MgZrNi2 in Fm-3m by vdW-DF2 => mean atomic volume 16 A^3/atom
1T-TaTe2 in P-3m1 by r²SCAN+D3(BJ) => mean atomic volume 27 A^3/atom; vs lab value: TaTe2 (C2/m): volume = 26.32 Å³/atom (diffraction)
TaV2C in P63/mmc by MACE-MPA-0 (machine-learned potential) => mean atomic volume 13 A^3/atom
LiIn2SbTe2 in I-4m2, (110) biaxial strain, ε = +1.5% by PBEsol => mean atomic volume 33 A^3/atom
Zr4RhGe in I422 by r²SCAN => mean atomic volume 20 A^3/atom
MoRu2RhAl2 in P4mm by PBEsol => mean atomic volume 14 A^3/atom
K2Li4BiAs in Pmm2 by MACE-MPA-0+D3(BJ) (machine-learned potential) => mean atomic volume 25 A^3/atom
Mg3CuS3Se in Cm by HSE06 => mean atomic volume 22 A^3/atom
La2Co2RhNi in C2/m by PBEsol => mean atomic volume 16 A^3/atom
Ba3Sc2Cu2O5S2 in I4/mmm by r²SCAN+D3(BJ)-ATM => mean atomic volume 16 A^3/atom
LuRuIn5 in P4/mmm by HISS+SOC => mean atomic volume 22 A^3/atom
Ti2VMo9 in Immm by PBEsol => mean atomic volume 15 A^3/atom
Ta2CrCu in Fm-3m by r²SCAN => mean atomic volume 15 A^3/atom
BaZrO3 in P63/mmc by PBEsol => mean atomic volume 15 A^3/atom; vs lab value: BaZrO3 (Pm-3m): volume = 14.73 Å³/atom (diffraction)
PtNi in R-3m, (11-20) biaxial strain, ε = +0.5% by PBEsol => mean atomic volume 13 A^3/atom
BeSe in P42/mnm, +2% uniaxial strain along [001] by PBEsol0 => mean atomic volume 18 A^3/atom
HfPdCu in P4/nmm by PBEsol => mean atomic volume 16 A^3/atom
Bi2In2S5O in P1 by MACE-MPA-0 (machine-learned potential) => mean atomic volume 24 A^3/atom
YCo2Ni2Sn in Cmmm by HSEsol => mean atomic volume 15 A^3/atom
SrO in P63/mmc by r²SCAN => mean atomic volume 20 A^3/atom; vs lab value: SrO (Fm-3m): volume = 14.99 Å³/atom (diffraction)
NaRhO2 in R3m by MACE-MPA-0 (machine-learned potential) => mean atomic volume 12 A^3/atom; vs lab value: NaRhO2 (R-3m): volume = 10.75 Å³/atom (diffraction)
YScGa2N4 in P4/mmm by PBEsol => mean atomic volume 11 A^3/atom
ZrGeO4 in Cmmm, +1.6% biaxial strain in the (010) plane by r²SCAN => mean atomic volume 11 A^3/atom; vs lab value: unstrained ZrGeO4 (I41/a): volume = 10.41 Å³/atom (diffraction)
FrAsN2 in Fd-3m by LDA+SOC => mean atomic volume 17 A^3/atom
CaCuTeF in P4/nmm, (001) biaxial strain, ε = +1.5% by PBEsol => mean atomic volume 18 A^3/atom
AuCu2VSe4 in P-42m by HSE06 => mean atomic volume 24 A^3/atom
BaCdOSe in P63mc by r²SCAN => mean atomic volume 26 A^3/atom
Ti2Ta5W in C2 by PBEsol => mean atomic volume 17 A^3/atom
TiIr in Pmma by MACE-MPA-0 (machine-learned potential) => mean atomic volume 15 A^3/atom; vs lab value: TiIr (P4/mmm): volume = 14.74 Å³/atom (diffraction)
In4Al2PAs5 in P3m1 by PBEsol => mean atomic volume 26 A^3/atom
perovskite KZnF3 in Pm-3m, +1.5% biaxial strain in the (001) plane by PBEsol => mean atomic volume 14 A^3/atom; vs lab value: unstrained KZnF3 (Pm-3m): volume = 13.29 Å³/atom (diffraction)
Ca2AuPd in P4/mmm by BLYP => mean atomic volume 24 A^3/atom